Computed values

DFT-r2SCAN gives CaCu5 in P6/mmm a calculated band gap of 0.00 eV.
As measured, Na2TeO4 (Pbcn) has a density of 4.28 g/cm³ (orthorhombic, measured density). DFT-r2SCAN predicts that Na2TeO4 in Pbcn has a density of 4.34 g/cm³, an energy above competing phases of -22 meV/atom and a cohesive energy of 3.81 eV/atom.
r2SCAN+rVV10 gives cubic antiperovskite Ca3PN a bulk modulus of 70 GPa.
DFT-r2SCAN gives Cu4MnSe4 in P-43m a largest atomic moment of 3.97 μB, a magnetisation of 0.00 T, a size of the spin polarisation at Fermi level of 0.00 % and a lead of parallel spins over the best other order of -9 meV per magnetic atom.
DFT-r2SCAN gives K2NaAlP2 in Ibam a bulk modulus of 28 GPa.
DFT-r2SCAN gives rhombohedral Ca3SiO5 in R3m a magnetic moment of 0.00 μB per atom.
r2SCAN+rVV10 predicts that Ba3Al3N5 in P-1 has a volume of 16.1 Å³ per atom.
Experiment gives V6O11 (P-1) a volume of 10.00 Å³/atom (diffraction). DFT-HSE06 predicts that V6O11 in P-1 has a volume of 10.0 Å³ per atom.
DFT-r2SCAN gives Ca2IrGe2 in C2/m a bulk modulus of 72 GPa.
AFQMC on cohesion (against r2SCAN+rVV10) gives BaSn2Cl6 in C2/m a correction by AFQMC to the cohesive energy of -0.06 eV per atom.
derived from the RPA on a second structure type (on r2SCAN's orbitals) gives rock-salt CaPo an absolute RPA energy difference from the zinc-blende form of 297 meV per atom.
DFT-r2SCAN gives Zr3Zn11 in Immm a formation energy of -0.28 eV per atom.
G0W0 from HSE06 gives YSb3Te6 in R3m a least direct gap by G0W0 from HSE06 of 0.94 eV and an excess of the least direct gap over the band gap by G0W0 from HSE06 of 0.00 eV.
the Wannier-Mott model (on r2SCAN's masses and permittivity) predicts that LiGeSbTe3 in P3m1 (remark: by the Wannier-Mott model) has a calculated binding energy of the exciton that the optical gap counts of 0.01 eV.
DFT-r2SCAN gives ZrFe4As2 in P42/mnm a formation energy of -0.35 eV per atom.
r2SCAN+rVV10 gives half-Heusler ScPtSb in F-43m a magnetic moment of 0.00 μB per atom.
DFT-r2SCAN gives Mn5Co in Cmmm a volume of 13.6 Å³ per atom.
DFT-PBEsol gives Y2O2(O2) in C2/m a density of 5.30 g/cm³ and an energy above competing phases of 3 meV/atom.
In the lab, CdSe (F-43m) shows a band gap of 1.7 eV (zincblende, 300 K). DFT-HSE06 predicts that zinc-blende CdSe in F-43m has a calculated least direct gap of 1.52 eV and a calculated band gap with spin-orbit coupling of 1.39 eV.
DFT-r2SCAN gives the (101) surface of MnAl2Si in P42/mnm (no spin) (remark: may be polar) a surface energy of 1.89 J/m².
DFT-r2SCAN predicts that a (211)-oriented surface of ordered Ga0.75Al0.25P in I-42m has a surface energy of 1.12 J/m².
G0W0 from HSE06 gives MnSb2F12 in P-1 (start: HSE06) a band gap by G0W0 from HSE06 of 7.07 eV, a least direct gap within one spin by G0W0 from HSE06 of 7.07 eV, a splitting of the conduction edge between the spins by G0W0 from HSE06 of 0.21 eV and a splitting of the valence edge between the spins by G0W0 from HSE06 of 2.76 eV.
r2SCAN+U predicts that Bi2VO5 in Ama2 has a formation energy of -1.73 eV per atom.
DFT-r2SCAN gives Ni6Ge2B in P-62m a volume of 10.6 Å³ per atom.
diffusion Monte Carlo on cohesion (with LDA's fixed nodes) predicts that Ca6ZrO8 in Fm-3m has a cohesive energy by diffusion Monte Carlo of 5.873 eV per atom.
r2SCAN+rVV10 predicts that Li2ZnSiTe4 in I-4 has a density of 4.45 g/cm³, an energy above competing phases of 3 meV/atom and a cohesive energy of 3.08 eV/atom.
DFT-r2SCAN predicts that BaSc2F8 in C2 has a volume of 14.9 Å³ per atom.
AFQMC on cohesion (with the RPA's size correction) gives matlockite-type SrClF in P4/nmm a cohesive energy by AFQMC of 4.907 eV per atom and a share of the cohesive energy that comes from correlation of 23 %.
DFT-r2SCAN predicts that ScCo3GeC in P6/mmm has a density of 7.39 g/cm³, an energy above competing phases of 51 meV/atom, a cohesive energy of 5.24 eV/atom and a states at Fermi level of 0.25 per eV per atom.
DFT-PBEsol predicts that Co3Al2Si in P4/mmm has a largest atomic moment of 0.49 μB, a magnetisation of 0.20 T, a size of the spin polarisation at Fermi level of 35 % and a lead of parallel spins over the best other order of 15 meV per magnetic atom.
diffusion Monte Carlo on cohesion (with LDA's fixed nodes) gives orthorhombic CsCaI3 in Pnma a cohesive energy by diffusion Monte Carlo of 3.24 eV per atom.
DFT-r2SCAN predicts that the (120) surface of cementite (Fe3C) in Pnma has a surface energy of 2.33 J/m².